DFT results

orthorhombic ZrNb2WP4 (zirconium niobium tungsten phosphide) (Pmm2) / OFR2 / calculated energy gap: 0.00 eV
tetragonal ZrTaSi (zirconium tantalum silicide) (I4/mmm), sheared by +4.5% between the [001] and [100] axes / DFT-HSE06 / min. optical phonon freq. at Γ (imag. as negative): 132.9 1/cm
tetragonal C2HgN2 (I-42d), pressure: 2 GPa / r2SCAN+D3(BJ) (remark: without LO-TO splitting) / highest Γ-point phonon frequency: 2276 1/cm [experiment: C2HgN2 (I-42d) at ambient pressure: highest zone-centre phonon = 2194 cm⁻¹ (infrared spectroscopy)]
orthorhombic BCFe2 (Amm2) / AM05+SOC / calculated energy gap: 0.00 eV
tetragonal CsAlTe2 (cesium aluminum telluride) (I4/mcm) / DFT (LDA) / volume: 34.3 Å^3/atom
WNiB (Cmcm) / DFT-PBEsol / near-Fermi-level density of states (DOS, window half-width ≈ 0.2 eV): 0.494 states/eV per atom / shear modulus (VRH average): 157.4 GPa / polycrystalline Young's modulus (Hill): 403.7 GPa / isotropically averaged Drude plasma energy: 5.022 eV / orientationally averaged ρλ figure of merit: 9.720 10⁻¹⁶ Ω m² / ν_H: 0.282
rhombohedral LaPdGaSi (lanthanum palladium gallium silicide) (R3m) / optB88-vdW / volume: 20.9 Å^3/atom
orthorhombic Au-Ag compound Au3Ag4 (Immm), under uniaxial strain of +3.6% in the [010] direction, other dimensions fixed / DFT-r2SCAN / min. optical phonon freq. at Γ (imag. as negative): 28.66 1/cm
orthorhombic LaHg3Si (lanthanum mercury silicide) (Fmm2) / DFT-PBEsol / near-Fermi-level density of states (DOS, window half-width ≈ 0.4 eV): 0.344 states/eV per atom / frequency of the highest optical mode at Γ in the computed cell: 323.8 1/cm
tetragonal Sr2TiRuO6 (strontium titanium ruthenium oxide) (I4/m), pressure: 5 GPa / DFT-PBEsol / min. optical phonon freq. at Γ (imag. as negative): 32.88 1/cm
trigonal Al2TaC3 (aluminum tantalum carbide) (P-3m1) / MS0 / formation energy per atom: 0.12 eV/atom
orthorhombic HgPbSTe (Pmm2) / SOGGA / min. optical phonon freq. at Γ (imag. as negative): -34.64 1/cm